DFT results

## rhombohedral BiAlO<sub>3</sub>
MACE-MPA-0+D3(BJ) (machine-learned potential) results
cell volume per atom: 11 Å³/atom

## SrPtGe<sub>3</sub> (I4mm, tetragonal), under uniaxial strain of +2.4% in the [001] direction
DFT (PBEsol) results
lowest Γ-point phonon frequency excluding acoustic modes (imaginary reported as negative): 89.62 cm^-1

## L10 FePt (P4/mmm)
HSE12s results
electronic density of states near the Fermi level (within about 0.2 eV): 0.339 states/eV per atom
spin polarization around the Fermi energy: -42.97 %
maximum spin magnetic moment on a single atom: 3.613 μB
experiment: ordered moment 2.8 μB (for Fe, by neutron diffraction, on a bulk sample)

## NaSr<sub>2</sub>AcSe<sub>4</sub> (P2/m, monoclinic)
DFT (r2SCAN) results
cell volume per atom: 31 Å³/atom

## YIn<sub>2</sub>GaN<sub>4</sub> (Pmm2, orthorhombic)
DFT (r2SCAN) results
cell volume per atom: 15 Å³/atom

## 15R-SiC (R3m), at 20 GPa
PET-OMat-S (machine-learned potential) results
cell volume per atom: 10 Å³/atom
experiment: SiC (P3m1) at ambient pressure: volume 10.35 Å³/atom (diffraction)

## trichromium silicide (Fm-3m, cubic)
DFT (LDA) results
total magnetic moment per atom: 0.0 μ_B/atom

## ordered Rb<sub>0.25</sub>K<sub>0.5</sub>Na<sub>0.25</sub>Br (P2/m, monoclinic), (001) in-plane biaxial strain of -1.5%
rev-vdW-DF2 results
strain energy E<sub>s</sub>: 1.324 meV/atom
mean in-plane stress (negative in compression): -0.344 GPa

## InGa2BP4 (Pm), on the lattice of InGa2BAs4
DFT (r2SCAN) results
remark: without LO-TO splitting
ω<sub>max</sub>(Γ): 546 cm^-1

## rhombohedral ZnIn2S4 (R3m), +1% biaxial strain in the (0001) plane
PET-OMAD-S+D3(BJ) (machine-learned potential) results
cell volume per atom: 22 Å³/atom
experiment: unstrained ZnIn2S4 (R3m): volume 22.65 Å³/atom (diffraction)

## ordered Ca<sub>2</sub>NCl<sub>0.5</sub>I<sub>0.5</sub> (R-3m, rhombohedral), (11-20) in-plane biaxial strain of +1.2%
DD-RSH-CAM+SOC results
calculated E<sub>g</sub>: 3.6 eV

## InAl2As3 (Imm2), -1.2% biaxial strain in the (001) plane
mBJ results
calculated direct gap E<sub>g</sub>,dir: 1.947 eV